| compound | space group | case | experiment | method | remark | work function [eV] |
|---|---|---|---|---|---|---|
| Rh8W | I4/mmm | (100) surface plane, 8.1 Å thick film | - | rev-vdW-DF2 | - | 4.4 |
| RuTi3Zn2 | - | (101)-oriented slab, ~9 Å thick ({310} of the parent cubic lattice) | - | BEEF-vdW | - | 4.0 |
| Pt3Sn | P6_3/mmc | (0001) surface plane, 6.9 Å thick film | - | PBEsol | - | 5.2 |
| GeHf4Si | I422 | (100) surface plane, 13.1 Å thick film | - | v2-sregTM | - | 3.1 |
| NiCuAl2 | Fm-3m | (110) surface, 6.2 Å film | - | LDA | - | 5.0 |
| SrCaSb | I4/mmm | (100) surface, 7.2 Å film | - | HSE06 | doubtful | 2.9 |
| arsenopyrite-type AsFeSe | - | (010) surface plane, 8.7 Å thick film | - | EV93 | - | 4.2 |
| AlHf2Si2 | Immm | (100) surface plane, 7.7 Å thick film | - | PBEsol | - | 4.4 |
| D024 TiPt3 | P63/mmc | (0001) surface, 4.5 Å film | TiPt3 (Pm-3m): work function 5.02 eV (single crystal, (111) face, ultraviolet photoelectron spectroscopy) | HSEsol | - | 5.6 |
| Mo2NbV6 | - | (001)-oriented slab, around 9 Å in thickness, indices relative to the ordered structure's axes | - | SG4 | - | 3.7 |
| V3PN | Cmcm | (110) surface, 8.8 Å film | - | HISS | - | 3.8 |
| Ca2AgCu2 | C2/c | (010) surface, 11.1 Å film | - | HSEsol | - | 3.1 |
| Hf4RhPd | Cmmm | (010) surface, 10.5 Å film | - | PBEsol | - | 4.2 |
| BaPt2In | P63/mmc | (10-10) surface, 4.0 Å film | - | r2SCAN | - | 2.5 |
| Au2Nb | P6/mmm | (11-20) surface plane, 9.2 Å thick film | - | r2SCAN+SOC | - | 5.1 |
| In2LaY3 | - | (110)-oriented slab, ~9 Å thick ({10-10} of the parent hexagonal lattice), outermost In replaced by Pb | - | HSEsol | - | 3.5 |